MgHfAs2 (space group C2/m) / r2SCAN+SOC / average DOS within approximately ±0.4 eV of the Fermi level 0.147 states/eV per atom
ZnNi4AlP (space group P4/mmm) / HSE06 hybrid DFT (remark: doubtful: it includes the strain energy of another functional's geometry) / formation energy per atom -0.45 eV/atom
NaAu3SnTe4 (space group P-43m) / SevenNet-l3i5 (machine-learned potential) (remark: without LO-TO splitting) / maximum zone-center phonon frequency (no LO-TO splitting) 172 cm-1
KAuC2 (space group P42/mmc) / GGA-PBEsol (remark: without LO-TO splitting) / maximum zone-center phonon frequency (no LO-TO splitting) 2012 cm-1; vs experiment: KAuC2 (P4/mmm): highest zone-centre phonon = 1997 cm⁻¹ (powder, Raman)
BeCuGaSe3 (space group Cm) / mBEEF / mean atomic volume 20.3 Å³ per atom
Hf6Nb2CrIn3 (space group Cmmm) / MACE-MPA-0 (machine-learned potential) / formation energy per atom -0.09 eV/atom
ZnCdSi2As4 (space group I-4) / PET-MAD-S 1.6+D3(BJ) (machine-learned potential) / bulk modulus B_0 70 GPa
Cr2InGaO8 (space group Imm2), on the lattice of Mo2InGaO8 / rVV10 / average DOS within approximately ±0.4 eV of the Fermi level 0.388 states/eV per atom / spin polarization around the Fermi energy 96.98 % / largest on-site spin moment 1.501 Bohr magnetons
Al3GaP2As2 (space group Amm2), +1.6% uniaxial strain along [100] / GGA-PBEsol / minimum optical phonon frequency ω_min at the Γ point (imaginary modes negative) 73.77 cm-1
Li2AgAuS2 (space group C2/m) / EV93 / theoretical energy gap 2.06 eV
zinc(II) selenide (ZnSe) (space group P3m1), +2% biaxial strain in the (0001) plane / vdW-DF-cx / strain energy per atom 6.378 meV atom⁻¹ / average in-plane stress (tensile positive) 2.193 GPa
NiCoS2 (space group R-3m) / HSE06 hybrid DFT / theoretical energy gap 0.00 eV